orthorhombic CaMgSi3 (space group Pmn2_1, #31) by LDA -> cell volume per atom 22 Å³/atom
tetragonal AlLaSn (space group I4/mmm, #139) by PBEsol -> cell volume per atom 26 Å³/atom
orthorhombic Ag2GeSeTe2 (space group Cmc2_1, #36) by r2SCAN+D3(BJ) -> cell volume per atom 29 Å³/atom
cubic lanthanum aluminate (space group Pm-3m, #221) by MS2 -> cell volume per atom 11 Å³/atom; vs observed: volume = 11.08 Å³/atom (diffraction)
Mg2CdZnSe4 (space group I-42m) by PET-OMAD-S (machine-learned potential) -> cell volume per atom 26 Å³/atom
Sr3GeO5 (space group P-43m) by rigid-ion Morse (force field) -> cell volume per atom 17 Å³/atom
trigonal ordered Hf0.5Ti0.5S2 (space group P-3m1, #164), (0001) plane strained biaxially by +3.6% by r2SCAN+rVV10 -> cell volume per atom 22 Å³/atom
orthorhombic Y3GaSe2 (space group Immm, #71), (001) plane strained biaxially by +2% by PBEsol -> cell volume per atom 24 Å³/atom
monoclinic MgCdZn2Se2S2 (space group C2, #5) by LDA -> cell volume per atom 23 Å³/atom
tetragonal Ru2Ni (space group I4/mmm, #139) by MACE-MPA-0 (machine-learned potential) -> cell volume per atom 13 Å³/atom
FeGa (space group Pm-3m) by HSE06 -> cell volume per atom 14 Å³/atom; vs observed: FeGa (R-3m): volume = 13.33 Å³/atom (diffraction)
CaYNi2As2 (space group P-3m1) by PBEsol -> cell volume per atom 18 Å³/atom
tetragonal SrIrPdGa2 (space group I-4m2, #119) by SOGGA -> cell volume per atom 19 Å³/atom
BaN2 (space group C2/c) by r2SCAN+SOC -> cell volume per atom 18 Å³/atom; vs observed: volume = 18.39 Å³/atom (295 K, diffraction)
IrAgCu3 (space group Cm), +2.4% biaxial strain in the (001) plane by HSE06 -> cell volume per atom 14 Å³/atom
Ga2AsP (space group P-4m2), 2 + 2 superlattice by PBEsol -> cell volume per atom 21 Å³/atom
trigonal Ac2NOCl (space group P3m1, #156) by MACE-MPA-0 (machine-learned potential) -> cell volume per atom 24 Å³/atom
Fr2PdH6 (space group Fm-3m), at 3 GPa by PET-MAD-S 1.6 (machine-learned potential) -> cell volume per atom 19 Å³/atom
TaNb5In2 (space group I4/mmm) by WC -> cell volume per atom 18 Å³/atom
tetragonal LiCo2GaO4 (space group I-42m, #121) by r2SCAN -> cell volume per atom 11 Å³/atom
monoclinic Ba4Sr2Te3S3 (space group Cm, #8) by PET-OMat-S (machine-learned potential) -> cell volume per atom 37 Å³/atom
orthorhombic lithium oxide (space group Pnma, #62), (001) plane strained biaxially by -1.2% by PET-OMAD-S (machine-learned potential) -> cell volume per atom 7 Å³/atom; vs observed: unstrained Li2O (Fm-3m): volume = 8.23 Å³/atom (diffraction)
tetragonal CsMg4Sb3 (space group P4/mmm, #123) by PBEsol -> cell volume per atom 31 Å³/atom
cubic CoIn4 (space group Pm-3m, #221) by LDA -> cell volume per atom 23 Å³/atom
A15 Ta3Au (space group Pm-3n, #223) by r2SCAN -> cell volume per atom 18 Å³/atom; vs observed: volume = 17.78 Å³/atom (diffraction)
rhombohedral Rb2CdSnCl6 (space group R-3, #148) by HISS+SOC -> cell volume per atom 30 Å³/atom
trigonal ordered InP0.5As0.5 (space group P3m1, #156) by r2SCAN -> cell volume per atom 27 Å³/atom
epsilon1-copper germanide (space group Pmmn, #59) by r2SCAN+SOC -> cell volume per atom 12 Å³/atom
rhombohedral CsLi2As (space group R-3m, #166) by r2SCAN -> cell volume per atom 27 Å³/atom
rhombohedral CGa4Cl6O (space group R3m, #160) by r2SCAN+D3(BJ) -> cell volume per atom 25 Å³/atom
tetragonal rubidium hexachlorotellurate (space group I4/m, #87) by LDA -> cell volume per atom 27 Å³/atom; vs observed: Rb2TeCl6 (Fm-3m): volume = 29.66 Å³/atom (diffraction)
cubic trimanganese silicide (space group Pm-3n, #223) by MS-PBEl (remark: doubtful) -> cell volume per atom 11 Å³/atom; vs observed: Mn3Si (Fm-3m): volume = 11.71 Å³/atom (diffraction)